Calculated properties

formula  symmetry  case  method  remark  result  experiment
Mn3Al2Si3O12  Ia-3d  -  r2SCAN+U  -  E_form -2.90 eV per atom  formation enthalpy -5695 kJ/mol (polycrystal)
TlSe-type InGaSe2  I4/mcm  -  r2SCAN+rVV10  -  E_form -0.63 eV per atom  -
Ca2CoPtO6  No. 2  -  r2SCAN+U  -  d ln μ/d ln V of the magnetic moment μ 0.53; bulk modulus 163 GPa  -
La3IrGa3Sn2  No. 189  193Ir Mössbauer effect  r²SCAN  -  Ir Mössbauer isomer shift with respect to iridium metal 0.48 mm/s  -
CuZn2AlSe4  No. 121  -  r²SCAN  -  DOS effective mass m_d* of the conduction band 0.14 m_e; N_c at 300 K 1.3e+18 cm^-3; energy of the next conduction band above the lowest one 0.99 eV; valence-band hole effective mass 1.0 m_e; effective hole mass for density of states calculations 1.1 m_e; hole effective density of states (Nv) at 300 K 2.9e+19 cm^-3  -
ZnSb2O3Br2  P-1  -  HSE06  -  computed band-gap energy 3.71 eV  -
Li3As  No. 194  -  r²SCAN  -  average Li Bader charge 0.86 e; average As Bader charge -2.57 e  -
Cs3KTc2O8  No. 12  -  r²SCAN  -  abs(C_Q) for Tc 41.8 MHz; highest ν_NQR(Tc) 6.96 MHz  -
CoNiAs2  P-3m1  -  r²SCAN  -  d_NN(Co–As) 2.39 Å; d_NN(Ni–As) 2.43 Å  -
Cs2HgGeTe4  I-42m  -  r2SCAN+rVV10  -  d_NN(Ge–Te) 2.62 Å; d_NN(Hg–Te) 2.88 Å; smallest cesium–cesium separation d_min 3.71 Å  -
Mg6AgAl2  No. 189  -  r²SCAN  -  orbital-resolved DOS at E_F for Ag 4d (eV⁻¹ per Ag atom) 0.029; orbital-resolved DOS at E_F for Al 3p (eV⁻¹ per Al atom) 0.65  -
Sr2NiNpS5  No. 36  -  r2SCAN shifted to the HSE06 gap  -  computed offset of the absorption onset above the band gap 0.05 eV; photon energy at which the direct absorption coefficient reaches 10 μm⁻¹ 2.51 eV; coefficient of direct absorption for 589 nm light 2.6 per μm; ideal solar conversion efficiency of a 0.5 micron thick PV cell without phonon-assisted absorption 21.2 %  -
ScMgAgIn  F-43m  -  r²SCAN  -  absorptive part of the interband relative permittivity at 0.5 eV 16; absorptive part of the interband relative permittivity at 0.75 eV 18; absorptive part of the interband relative permittivity at 1 eV 34; absorptive part of the interband relative permittivity at 1.25 eV 32; absorptive part of the interband relative permittivity at 1.5 eV 18; absorptive part of the interband relative permittivity at 2 eV 13  -
BaIn  No. 63  -  r²SCAN  -  free-carrier plasma frequency 2.00 eV; rms Fermi velocity ⟨v_F²⟩^(1/2) 4.54 ×10⁵ m/s; figure of merit ρ_0λ 61.8 ×10⁻¹⁶ Ω m²; minimum plasma frequency 1.88 eV; ħω_p (max) 2.15 eV; ρλ product along the best axis 58.2 ×10⁻¹⁶ Ω m²  -
Ba4SeSI2  P2/m  -  r2SCAN+rVV10  metallic, and in good metals electrons carry most of the heat  Pugh's ratio B/G 1.96; longitudinal elastic wave velocity (v_l) 3.38 km/s; shear wave velocity 1.86 km/s; average speed of sound 2.08 km/s; Debye temperature (Θ_D) 184 K; κ_L,min 0.35 W/m·K  -
MnInGaF6  P312  -  r2SCAN+U  -  hole effective density of states (Nv) at 300 K 6e+19 cm^-3; valence-band separation E_v1 − E_v2 within the VBM spin channel 0.56 eV; energy offset to the valence-band maximum of the other spin channel 0.24 eV  -